Calculated properties

## WBaN$_{3}$ [P2$_{1}$/c]
Boltzmann equation in r2SCAN results
ratio of coherence conductivity κ$_{c}$ to total lattice thermal conductivity κ$_{L}$ at 300 K (BTE with the r2SCAN functional): 7.78 %
lattice thermal conductivity anisotropy ratio κ$_{max}$/κ$_{min}$ at 300 K (BTE, r2SCAN): 1.92
minimum over directions of the lattice thermal conductivity κ$_{l}$ at 300 K from r2SCAN Boltzmann transport: 2.01 W/mK
average phonon linewidth-to-frequency ratio at 300 K from the Boltzmann transport equation with r2SCAN: 1.87 %
isotropic average of the lattice thermal conductivity tensor at 300 K (Boltzmann transport, r2SCAN meta-GGA): 3.12 W/mK
r2SCAN orientationally averaged lattice thermal conductivity κ$_{lat}$ for 20 nm grains at 300 K: 1.68 W/mK

## Ca$_{5}$Si$_{2}$N$_{6}$ [C2/c]
r²SCAN results
G: 52 GPa
E: 135 GPa

## MoBi$_{2}$O$_{6}$ [Cmce]
r²SCAN results
frequency of the highest optical mode at q = 0 neglecting LO–TO splitting: 921 cm^-1
observed: MoBi2O6 (gamma, Pca21): highest zone-centre phonon = 853 cm⁻¹ (powder, Raman)

## Zn$_{3}$Au$_{2}$Y [P6/mmm], (21-31) surface plane
r²SCAN results
surface energy per unit area: 1.3 J/m2

## V$_{5}$Ge [P4$_{2}$/mmc], wavelength: 633, thickness: 10
r²SCAN results
colour coordinate b*: 0.0
metric chroma (C*): 1
solar absorptance α$_{s}$ (flat surface): 36 %
luminous transmittance in daylight (10 nm film): 17 %
spectral bandwidth of optical hyperbolicity: 0.00 eV
reflectance contrast between polarisations at 633 nm: 0 points

## α-Bi2O3 [P21/c], temperature: 300, grain: 20
Boltzmann equation in PET-MAD, on a structure that the potential relaxed and DFT didn't results
coherence (tunnelling) conductivity normalised to total κ$_{L}$ at 300 K (BTE, MLIP force constants): 22.75 %
fractional four-phonon scattering rate Γ$_{4}$/Γ$_{tot}$ of heat-carrying phonons at 300 K from the Boltzmann transport equation (BTE) using an ML interatomic potential: 9.2 %
mean free path above which phonons carry half of the heat at 300 K (Boltzmann transport, machine-learned potential): 13.3 nm
a-axis lattice thermal conductivity at 300 K (BTE, machine-learned potential): 1.86 W/mK
lattice thermal conductivity along the b axis at 300 K from the Boltzmann transport equation with a machine-learning potential: 1.40 W/mK
c-axis lattice thermal conductivity at 300 K from the Boltzmann transport equation with a machine-learned potential: 1.87 W/mK

## CoLa$_{2}$Sr [R3m]
r²SCAN results
formation energy: 0.0 eV atom⁻¹

## Ti2Mn [I4/mmm], double counting: fixed, bands: r2scan, kelvin: 600, wavelength: 5000
r2SCAN+DMFT at 600 K with a fixed double counting, paramagnetic, from the conductivity under 0.5 eV results
plasma energy from the DMFT conductivity integrated up to 0.5 eV: 4.30 eV

## AlGeSe$_{3}$ [P-31m]
HSE06 results
computed smallest direct band-gap energy E$_{g}$,dir: 2.54 eV
computed band gap in the presence of spin-orbit coupling: 2.10 eV

## CaNiIn4 [Cmcm]
linear response in r2SCAN results
r2SCAN electron-phonon coupling constant λ including any spin-orbit correction: 0.31

## VOF$_{2}$ [I4cm]
PBE0 results
formation energy: -3.0 eV atom⁻¹

## Hf$_{6}$N [P-31m]
r²SCAN results
ρ$_{calc}$: 13.10 g/cc
decomposition energy ΔE$_{d}$ (compound minus competing phases): 11 meV atom⁻¹
E$_{coh}$ per atom: 6.74 eV atom⁻¹
D(E$_{F}$): 0.66 per eV per atom